First-principles data

quartz-type BPO4
functional: DFT-HSE06
calculated smallest direct gap: 9.47 eV
volumetric mass density: 3.01 g/cm^3
formation energy with respect to competing phases: 38 meV per atom
experiment: density 3.069 g/cm³ (quartz type, X-ray density)

RbMn2AsPo (space group #107)
functional: DFT-r2SCAN
volumetric mass density: 5.50 g/cm^3
cohesive energy (E_coh): 3.12 eV atom⁻¹

CaCu3Al4O12 (space group Im-3)
functional: DFT-r2SCAN
volumetric mass density: 4.90 g/cm^3
cohesive energy (E_coh): 5.31 eV atom⁻¹
Fermi-level density of states: 0.43 per eV per atom

Co4Se3S5 (space group R3), transition: Curie
functional: PBE force theorem
force-theorem Weiss temperature: 358 K
spin-wave bandwidth (magnetic force theorem): 257 meV
spin-wave stiffness constant (magnetic force theorem): 550 meV Å²

Cs2InGaF6 (space group #225)
functional: DFT-r2SCAN
formation energy with respect to competing phases: 34 meV per atom

Cu2ZnTiSe4 (space group #82)
functional: r2SCAN+rVV10
volumetric mass density: 5.33 g/cm^3
formation energy with respect to competing phases: 83 meV per atom
cohesive energy (E_coh): 3.90 eV atom⁻¹

KCuMnS3 (space group Cmcm)
functional: DFT-r2SCAN
largest local moment: 3.46 Bohr magnetons
saturation magnetic polarisation J_s: 0.30 T
abs((N_↑ − N_↓)/(N_↑ + N_↓)) at E_F: 73 %
FM stabilisation energy against the most favourable competing order: 2 meV per magnetic atom

LiMgBO3 (space group #15)
functional: PBE0
calculated band gap: 7.47 eV

Na3VNF5 (space group #2)
functional: r2SCAN+U
largest local moment: 1.72 Bohr magnetons
saturation magnetic polarisation J_s: 0.00 T
FM stabilisation energy against the most favourable competing order: -238 meV per magnetic atom

BaMn3O4 (space group #121)
functional: DFT-r2SCAN
largest local moment: 3.84 Bohr magnetons
saturation magnetic polarisation J_s: 0.00 T
FM stabilisation energy against the most favourable competing order: -166 meV per magnetic atom

Cs3CoI5 (space group I4/mcm)
functional: DFT-PBE
E_f: -1.09 eV atom⁻¹

ScMgAl (space group #189)
functional: DFT-PBE
volume: 21.2 Å³/atom

CaNH (space group #11)
functional: DFT-PBE
volume: 11.6 Å³/atom

Eu(OH)2Cl (space group #11)
functional: r2SCAN+rVV10
E_f: -2.08 eV atom⁻¹

Rb2LiScI6 (space group #225)
functional: r2SCAN+rVV10
volumetric mass density: 4.22 g/cm^3
formation energy with respect to competing phases: 26 meV per atom
cohesive energy (E_coh): 3.14 eV atom⁻¹

Ba2Cu3O4Br2 (space group #139)
functional: DFT-PBE
volume: 21.4 Å³/atom
experiment: volume 20.31 Å³/atom (diffraction)

VSi2O6 (space group P-1)
functional: r2SCAN+rVV10
volume: 12.1 Å³/atom

Rb4C12(CN2) (space group #10)
functional: r2SCAN+rVV10
E_f: -0.18 eV atom⁻¹

Li2TaNbO4 (space group #5), without spin polarization
functional: DFT-r2SCAN
E_f: -2.34 eV atom⁻¹

Ag2HgSiS4 (space group #121)
functional: DFT-HSE06
calculated smallest direct gap: 1.70 eV

Ca5V2N6 (space group C2/m)
functional: r2SCAN+rVV10
calculated band gap: 0.42 eV

Cs2NbPb2Sn3 (space group Cmcm)
functional: PBEsol, quasi-harmonic to first order
average linear thermal expansion coefficient at 300 K (PBEsol): 21.5 ppm/°C
PBEsol Grüneisen parameter γ at 300 K: 0.64

BiOF (space group P31m)
functional: r2SCAN+D4
E_f: -1.83 eV atom⁻¹

double perovskite NaBa2ReO6
functional: DFT-r2SCAN
volumetric mass density: 6.75 g/cm^3
formation energy with respect to competing phases: -100 meV per atom
cohesive energy (E_coh): 5.50 eV atom⁻¹

RbNa3Pt2C4 (space group P-3m1)
functional: r2SCAN+rVV10
net magnetic moment μ: 0.00 Bohr magnetons per atom

CdF2 (space group #189)
functional: DFT-HSE06
net magnetic moment μ: 0.00 Bohr magnetons per atom

TiRuS2I2 (space group #44)
functional: r2SCAN+rVV10
volume: 23.9 Å³/atom

Rb3YF6 (space group #14)
functional: DFT-r2SCAN
E_f: -3.56 eV atom⁻¹

TcOF2 (space group #9)
functional: DFT-r2SCAN
volumetric mass density: 4.89 g/cm^3
formation energy with respect to competing phases: -21 meV per atom
cohesive energy (E_coh): 4.85 eV atom⁻¹

Fe2Co2N (space group #123)
functional: DFT-r2SCAN
E_f: -0.01 eV atom⁻¹

NiAlS2 (space group #122)
functional: a learned potential, on a structure that the potential relaxed and DFT didn't
MLIP-relaxed volume (no DFT relaxation): 17.97 Å³/atom
energy of formation ΔE_f from a machine-learned interatomic potential at the geometry optimized with that potential rather than DFT: -0.903 eV atom⁻¹
ML-potential decomposition energy (negative if stable, structure relaxed by the potential and not by DFT): 62 meV per atom

Li5Nd3C2 (space group P4/mmm), compare: mixture
functional: DFT-PBE
remark: 4f levels left out
equilibrium volume V_0 (GGA-PBE): 23.21 Å³/atom
GGA-PBE formation energy E_form: -0.036 eV atom⁻¹